Computed values

- monoclinic Al<sub>3</sub>Cu<sub>4</sub>Ir<sub>3</sub>(100) (space group P2/m, #10), slab thickness = 16.9 Å: HSE06 work function Φ 4.55 eV
- monoclinic AlNiPt<sub>2</sub>Co<sub>2</sub> (space group C2/m, #12): vdW-DF-cx net magnetization 0.65 μ_B/atom
- hcp Al (space group P6<sub>3</sub>/mmc, #194), Co<sub>Al</sub>, substituted fraction x = 1/36: r2SCAN (remark: doubtful) DOS within ~0.4 eV of E<sub>F</sub> 0.374 states/eV per atom
- monoclinic Ga<sub>5</sub>In<sub>3</sub>P<sub>2</sub>As<sub>6</sub> (space group Cm, #8), Bi<sub>As</sub> (site 2 of 6), substituted fraction x = 1/18: PET-OMat-S (machine-learned potential) energy of substitution 0.96 eV
- tetragonal NbTi<sub>2</sub>Ge<sub>2</sub> (space group P4/mbm, #127), V<sub>Nb</sub><sup>×</sup>, 40-atom simulation cell: GAM DOS within ~0.4 eV of E<sub>F</sub> 0.585 states/eV per atom
- tetragonal Ga<sub>2</sub>ZnCu<sub>9</sub> (space group P4/mmm, #123), V<sub>Zn</sub><sup>×</sup>, 48-atom supercell, elemental reference states: r2SCAN+D3(BJ)-ATM+SOC (remark: doubtful: it includes the strain energy of another functional's geometry) ΔE<sub>f</sub> 1.56 eV
- monoclinic Al<sub>7</sub>Ti<sub>3</sub>(110) (space group C2/m, #12), slab thickness = 7.5 Å: LDA DOS within ~0.2 eV of E<sub>F</sub> 0.541 states/eV per atom
- cubic Co<sub>8</sub>Ti<sub>3</sub>ZrSc<sub>4</sub> (space group Pm-3m, #221): r2SCAN (remark: doubtful) mixing energy relative to ScTiCo<sub>2</sub> and ScZrCo<sub>2</sub> in the Fm-3m structure 7.930 meV/atom, Poisson's ratio (Voigt–Reuss–Hill average) 0.240, longitudinal sound speed in the polycrystalline material 6.080 km s⁻¹, isotropic aggregate V<sub>S</sub> 3.554 km s⁻¹, Debye temperature Θ<sub>D</sub> from the average sound velocity 478.2 K
- tetragonal Nb<sub>2</sub>Si<sub>2</sub>BiSb (space group P4mm, #99): r2SCAN volume per atom 18.9 A^3/atom
- orthorhombic Zn<sub>6</sub>Ni<sub>5</sub>Mn (space group Immm, #71): r2SCAN longitudinal sound speed in the polycrystalline material 5.214 km s⁻¹, isotropic aggregate V<sub>S</sub> 2.647 km s⁻¹, Debye temperature Θ<sub>D</sub> from the average sound velocity 386.2 K
- monoclinic SnPb<sub>3</sub>S<sub>4</sub>(010) (space group C2/m, #12), slab thickness = 10.4 Å: MACE-MPA-0 (machine-learned potential) specific surface energy 0.34 J/m^2
- trigonal Al<sub>3</sub>Ga<sub>3</sub>P<sub>5</sub>Sb (space group P3m1, #156), Zn<sub>Al</sub> (site 1 of 3), substituted fraction x = 1/9: PBEsol DOS within ~0.4 eV of E<sub>F</sub> 0.052 states/eV per atom
- ZrMn6AlSn5 (space group P-6m2), Sb substituting for Sn (site 2 of 4), 6.67% Sb: r2SCAN (remark: doubtful: the cell isn't fully relaxed) DOS within ~0.4 eV of E<sub>F</sub> 0.706 states/eV per atom, electron spin polarization in an energy window around E<sub>F</sub> -22.11 %, net spin magnetic moment per cell 48.6 μ_B, maximum local spin moment 3.113 μ_B
- tetragonal AlPd<sub>14</sub>Hf (space group P4/mmm, #123), C<sub>i</sub><sup>×</sup>, 32-atom supercell, elemental reference states: r2SCAN+SOC (remark: doubtful: it includes the strain energy of another functional's geometry) ΔE<sub>f</sub> 0.71 eV
- rhombohedral Pt<sub>3</sub>MgO<sub>8</sub> (space group R-3m, #166), two-dimensional (2D) nanosheet, 2-layer: r2SCAN+rVV10 work function Φ 7.64 eV
- tetragonal AgPt<sub>5</sub> (space group P4/mmm, #123): MS0 DOS within ~0.4 eV of E<sub>F</sub> 1.198 states/eV per atom
- CdI2-type HfSe<sub>2</sub>, two-dimensional (2D) nanosheet, 4-layer: r2SCAN E<sub>vac</sub> − E<sub>VBM</sub> 5.87 eV
- rhombohedral GaInP<sub>2</sub>(11-20) (space group R-3m, #166), slab thickness = 6.0 Å: PBEsol specific surface energy 0.81 J/m^2
- monoclinic Ni<sub>4</sub>Pd<sub>3</sub>PtSi<sub>8</sub> (space group Pm, #6), V<sub>Si</sub><sup>×</sup> (site 5 of 6), 32-atom simulation cell: HISS DOS within ~0.4 eV of E<sub>F</sub> 0.180 states/eV per atom
- orthorhombic SnTeS<sub>4</sub> (space group Pmn2<sub>1</sub>, #31), two-dimensional (2D) nanosheet, 3-layer: PBEsol+D3(BJ) E<sub>vac</sub> − E<sub>VBM</sub> 5.92 eV
- Sc2HfIn3 (space group P4/mmm), (110) surface, 6.7 Å film: r2SCAN DOS within ~0.2 eV of E<sub>F</sub> 0.969 states/eV per atom
- SrAuBi (space group P63mc), (11-20) surface, 4.8 Å film: HSE06 calculated band gap 1.06 eV
- Ba4Au2S4BrCl (space group P2/m): AM05 (remark: doubtful: the cells may differ in a second way, such as a distortion that only some of them made, so their differences needn't come from the stated change) directionally averaged hole effective mass (harmonic mean) 1.086 m0
- gurimite (V<sub>2</sub>Ba<sub>3</sub>O<sub>8</sub>), Ca<sub>Ba</sub> (6-fold site), with 8.33% calcium: HISS calculated largest spacing between adjacent energy levels near the Fermi level 6.259 eV, calculated gap between the highest occupied and lowest unoccupied levels 6.259 eV; vs experiment: undoped V2Ba3O8 (R-3m): band gap 3.8 eV (powder, diffuse reflectance)